Compound & Symmetry & System & Theory & Remark & Result & experiment \\
\hline
Au2Sn & Fm-3m & - & WC & - & density of states within about 0.2 eV of the Fermi level 0.373 states/eV per atom; mean Fermi velocity 11.63 10⁵ m/s & - \\
V7Ru & I4/mmm & - & r2SCAN+rVV10 & - & density of states within about 0.2 eV of the Fermi level 1.072 states/eV per atom & - \\
GdH$_3$ & P6$_3$/mmc, hexagonal & -1% (0001) biaxial strain & PBEsol+SOC & - & density of states within about 0.2 eV of the Fermi level 0.039 states/eV per atom; largest spin moment on one atom 6.756 μB; largest orbital moment on one atom, in size 0.014 μB & - \\
trigonal Cr2 N4 Nb1 W1 & No. 156 & +0.8% (0001) biaxial strain & PBEsol & - & density of states within about 0.2 eV of the Fermi level 0.427 states/eV per atom; energy relative to the unstrained cell 2.123 meV/atom; mean in-plane stress, positive in tension 4.080 GPa & - \\
Cu$_4$AgAl$_5$ & P4/mmm, tetragonal & +2.4% strain applied along the [110] axis & r2SCAN & - & density of states within about 0.2 eV of the Fermi level 0.294 states/eV per atom & - \\
L12 TiAl$_3$ & - & - & HSE03 & - & density of states within about 0.2 eV of the Fermi level 0.539 states/eV per atom; mean Fermi velocity 5.445 10⁵ m/s; shear modulus (Hill average) 75.83 GPa; Young's modulus (Hill average) 186.1 GPa; elastic constant C11 206.1 GPa; elastic constant C12 67.40 GPa & TiAl3 (I4/mmm): Young's modulus = 217 GPa; TiAl3 (tI8, I4/mmm): shear modulus = 93 GPa (polycrystal, average of single-crystal constants) \\
TiNbGe$_2$Si$_2$ & C2, monoclinic & - & LDA & - & density of states within about 0.2 eV of the Fermi level 0.301 states/eV per atom & - \\
RhCo3 & P-6m2 & - & HSE06 & - & density of states within about 0.2 eV of the Fermi level 0.377 states/eV per atom; spin polarisation near the Fermi level -23.99 %; largest spin moment on one atom 2.147 μB & - \\
MoAg & R-3m, rhombohedral & - & PBEsol & - & density of states within about 0.2 eV of the Fermi level 0.738 states/eV per atom; mean Fermi velocity 5.979 10⁵ m/s; energy relative to the Pmma structure 12.89 meV/atom & - \\
Zr2GeC MAX phase & P63/mmc & - & WC & - & density of states within about 0.2 eV of the Fermi level 0.369 states/eV per atom & - \\
Ru$_3$Ni & I4/mmm, tetragonal & 2 GPa & optB88-vdW & - & density of states within about 0.2 eV of the Fermi level 1.359 states/eV per atom; mean Fermi velocity 3.382 10⁵ m/s & - \\
VPd$_3$ & Pm-3m, cubic & +0.5% (001) biaxial strain & rSCAN & doubtful: the cells may be in different spin or electronic states, so their differences needn't come from the stated change & density of states within about 0.2 eV of the Fermi level 0.908 states/eV per atom; mean Fermi velocity 2.820 10⁵ m/s; spin polarisation near the Fermi level 63.05 %; largest spin moment on one atom 1.698 μB & - \\
ordered Mg$_{0.5}$Zn$_{0.5}$MoAs$_2$ & P-3m1, trigonal & - & r2SCAN & - & density of states within about 0.2 eV of the Fermi level 0.248 states/eV per atom & - \\
MoP$_2$ & P6/mmm, hexagonal & - & r2SCAN & - & density of states within about 0.2 eV of the Fermi level 0.596 states/eV per atom & - \\
Mo$_4$Al$_3$ & Fmmm, orthorhombic & - & r2SCAN & - & density of states within about 0.2 eV of the Fermi level 0.535 states/eV per atom & - \\
FePb$_4$S$_2$Te$_3$ & I4mm, tetragonal & - & PBEsol & - & density of states within about 0.2 eV of the Fermi level 0.653 states/eV per atom; spin polarisation near the Fermi level -88.61 %; largest spin moment on one atom 3.269 μB & - \\
IrCo$_4$ & I4/m, tetragonal & - & r2SCAN+SOC & - & density of states within about 0.2 eV of the Fermi level 0.877 states/eV per atom; largest spin moment on one atom 1.897 μB; largest orbital moment on one atom, in size 0.090 μB & - \\
Cu2InSn & Cmmm & - & PBEsol & - & density of states within about 0.2 eV of the Fermi level 0.339 states/eV per atom; mean Fermi velocity 10.44 10⁵ m/s & - \\
Pt$_2$ZnGe$_2$ & P-3m1, trigonal & 8 GPa & r2SCAN & - & density of states within about 0.2 eV of the Fermi level 0.368 states/eV per atom & - \\
Nb$_3$Pd & Pm-3n, cubic & - & PBEsol & - & density of states within about 0.2 eV of the Fermi level 1.173 states/eV per atom; shear modulus (Hill average) 75.98 GPa; Young's modulus (Hill average) 202.5 GPa; elastic constant C11 366.5 GPa; elastic constant C12 119.6 GPa; elastic constant C44 54.31 GPa & - \\
PdO$_2$F$_5$ & P1, triclinic & 1.5 GPa & LDA & - & density of states within about 0.2 eV of the Fermi level 0.635 states/eV per atom & - \\
delta-AuSn & P6$_3$/mmc, hexagonal & uniaxially strained by +1.5% along [0001], zero transverse strain & AM05 & - & density of states within about 0.2 eV of the Fermi level 0.336 states/eV per atom; mean Fermi velocity 11.62 10⁵ m/s & - \\
ordered NbS$_{1.5}$Te$_{0.5}$ & - & free-standing 2D crystal, uniaxial strain of +1.6% parallel to the shortest primitive vector & LDA & - & density of states within about 0.2 eV of the Fermi level 0.857 states/eV per atom; energy relative to the unstrained cell 1.281 meV/atom; uniaxial stress, positive in tension 0.705 N/m & - \\
AuAg & P2$_1$/m, monoclinic & - & PBEsol & - & density of states within about 0.2 eV of the Fermi level 0.259 states/eV per atom & - \\
TaCo$_2$Al & Fm-3m, cubic & -0.5% (001) biaxial strain & PBEsol & - & density of states within about 0.2 eV of the Fermi level 0.436 states/eV per atom; mean Fermi velocity 2.861 10⁵ m/s; spin polarisation near the Fermi level 16.40 %; largest spin moment on one atom 0.967 μB; energy relative to the unstrained cell 0.759 meV/atom; mean in-plane stress, positive in tension -1.583 GPa & unstrained TaCo2Al (Fm-3m): ordered moment = 0.75 μB (for Co) \\
CaCuO$_2$ & Cmmm, orthorhombic & -1.5% (010) biaxial strain & r2SCAN+D3(BJ) & - & density of states within about 0.2 eV of the Fermi level 0.270 states/eV per atom; energy relative to the unstrained cell 4.985 meV/atom; mean in-plane stress, positive in tension -4.740 GPa & - \\
SrMnGe & P4/nmm, tetragonal & - & LDA & - & density of states within about 0.2 eV of the Fermi level 0.703 states/eV per atom; spin polarisation near the Fermi level -12.52 %; largest spin moment on one atom 2.003 μB; magnetocrystalline anisotropy (positive for an easy axis) 0.215 meV/atom; magnetocrystalline anisotropy per volume (positive for an easy axis) 1.517 MJ/m³; orbital moment of the most magnetic element 0.044 μB & ordered moment = 3.29 μB (powder, for Mn, neutron diffraction) \\
Ta$_2$CrAg & P4/mmm, tetragonal & - & HSE06 & - & density of states within about 0.2 eV of the Fermi level 0.572 states/eV per atom; mean Fermi velocity 4.383 10⁵ m/s & - \\
IrPtGe$_2$Si$_2$ & R-3m, rhombohedral & +2.4% (0001) biaxial strain & PBEsol & - & density of states within about 0.2 eV of the Fermi level 0.244 states/eV per atom; mean in-plane stress, positive in tension 4.409 GPa & - \\
Ir$_2$Co$_5$ & R-3m, rhombohedral & (0001) in-plane biaxial strain of +2.25%, no out-of-plane cell relaxation & r2SCAN & - & density of states within about 0.2 eV of the Fermi level 0.942 states/eV per atom; spin polarisation near the Fermi level -68.15 %; largest spin moment on one atom 2.018 μB & - \\
MgV$_2$B$_6$ & P6/mmm, hexagonal & - & HSE06 & - & density of states within about 0.2 eV of the Fermi level 0.196 states/eV per atom & - \\
C40 TiSi$_2$ & - & 1.5 GPa & LDA & - & density of states within about 0.2 eV of the Fermi level 0.394 states/eV per atom & - \\